Computed values

| Crystal | Space group | Case | observed | Method | Remark | Result |
|---|---|---|---|---|---|---|
| SrCaRu₂O₆ | Amm2 | ε_[001] = -0.8%, uniaxial | - | AM05 | doubtful | net magnetization 0.0 μB/atom |
| NbNO | I4₁md | - | NbNO (P21/c): optical gap = 2.1 eV (at an unstated temperature, on a film) | HSE06@PBE | - | theoretical E_g^dir 2.818 eV |
| cubic CaTiO₃ | Pm-3m | initial space group: Pm-3m | CaTiO3 (Pnma): formation enthalpy = -397.4 kcal/mol | TPSS | doubtful: it includes the strain energy of another functional's geometry | formation energy from the elements -3.2 eV/atom |
| NbP | I4₁md | -3% isotropic strain within the (110) plane | - | DFT-PBE | - | lowest zone-centre optic mode frequency (negative when imaginary) 182.0 cm-1 |
| NaLi₃H₄ | Pmmm | - | - | DFT-PBEsol | - | direction-averaged hole mass m_h (harmonic mean) 0.614 m_0; G_Hill 34.93 GPa; Young's modulus (Voigt–Reuss–Hill average) 77.83 GPa; Poisson's ratio from the Hill-averaged bulk and shear moduli 0.114; longitudinal sound velocity v_l (polycrystalline) 8.763 km/s |
| TiCoSi | P-62m | ε_[0001] = +1.5%, uniaxial | - | DFT-PBEsol | - | theoretical bandgap 0.0 eV |
| Fe₂CoNi | P2/m | - | - | SevenNet-l3i5 (machine-learned potential) | - | formation energy from the elements -0.1 eV/atom |
| Li8SiGeO8 | Amm2 | -0.8% uniaxial strain along [010] | - | DFT-PBE | - | theoretical bandgap 4.7 eV |
| LaCu₃Pt₂ | P6/mmm | - | - | DFT-PBEsol | - | electronic DOS in a window of about ±0.2 eV centered on the Fermi energy 0.273 states/eV per atom |
| ZrGeSi₄N₈ | Pm | ε_[001] = +3%, uniaxial | - | HSE06@PBE | - | theoretical E_g^dir 3.856 eV |
| SnSSe | P-3m1 | +1% biaxial strain in the (0001) plane | - | PBE+D3(BJ) | - | lowest zone-centre optic mode frequency (negative when imaginary) 28.98 cm-1 |
| Sc₅B₂N₇ | C2/m | - | - | DFT-PBEsol | - | density ρ 3.783 g/cm3; average nearest-neighbor distance ⟨d_NN⟩ 1.820 Å; cell length a 11.48 Å; b-axis length 3.001 Å; unit-cell parameter c 8.805 Å; ∠(a, c) of the conventional cell 94.56 deg |